Calculated properties

PBEsol gives normal spinel In2MgS4 a me* of 0.38 m₀. PBE predicts that Cd2MgS3 in I-4m2 has a theoretical minimum direct band gap of 1.536 eV. PBEsol gives α-Ti in P63/mmc a room-temperature resistivity of 52 μΩ-cm. Measurements on it find a resistivity of 39 μΩ cm (polycrystal, 273 K, handbook value). PBEsol gives AlScN2 in P-4m2 ((100) biaxial strain, ε = +0.75%) a hole effective mass mh* harmonically averaged over directions of 1.860 m₀, a strain-induced change in total energy of 1.335 meV/atom and a ⟨σ∥⟩ (tension positive) of 2.467 GPa. MACE-MPA-0 (machine-learned potential) gives Ru2Ti3 in I4/mmm an elastic stiffness constant C44 of 69.48 GPa, a Poisson's ratio (Voigt–Reuss–Hill average) of 0.298, a polycrystalline longitudinal sound velocity of 6.357 km/s, a polycrystalline transverse sound velocity of 3.412 km/s and a Debye temperature derived from elastic moduli of 461.4 K. LDA gives ScZr2B6 in R-3m a D(E) averaged from about 0.4 eV below to about 0.4 eV above EF of 0.181 states/eV per atom, an arithmetic mean of the Voigt and Reuss shear moduli of 241.4 GPa, a Young's modulus (Voigt–Reuss–Hill average) of 545.2 GPa, a highest zone-center phonon frequency of the computed cell of 807.2 cm-1, a ΔE_mix vs. P6/mmm ZrB2 and P6/mmm ScB2 of -10.46 meV/atom and a Poisson's ratio (Voigt–Reuss–Hill average) of 0.129. PBEsol gives SnGeSSe in R3m an E_form of -0.3 eV per atom. PBEsol gives TiTa2C3 in P-3m1 an out-of-plane (c-axis) ρλ product of 8.584 10⁻¹⁶ Ω m². PBEsol gives Heusler InPd2Y (lattice parameters set to YAu2In values) a mean nearest-neighbour distance of 2.980 Å and a mean bond length between the Pd site and its 8 nearest neighbours of 2.980 Å. r²SCAN gives CuRuMo2 in P4mm an E_form of 0.2 eV per atom. PBEsol gives Ni2Ti3 in P-3m1 a lowest Γ-point phonon frequency excluding acoustic modes (imaginary reported as negative) of 151.0 cm-1. LAK gives ScLiS2 in R-3m (uniaxial strain ε = +2.25% along [1-100]) a theoretical minimum direct band gap of 2.974 eV. PBE gives InAl2As2Sb in I-4m2 (on the lattice of GaAl2As2Sb) a me* of 0.10 m₀. LDA gives Bi2Mg3 in C2/m a cell volume per atom of 27 A^3/atom. PBE predicts that fluorite-type CoSi2 in Fm-3m (10 GPa) (remark: without LO-TO splitting) has a highest Γ-point phonon frequency of 364 cm-1. r²SCAN predicts that Mo in Im-3m (+1.6% biaxial strain parallel to (001), zero out-of-plane strain) has a room-temperature resistivity of 6 μΩ-cm. Experimentally, unstrained Mo (Im-3m) has a resistivity of 5.17 μΩ cm (273 K).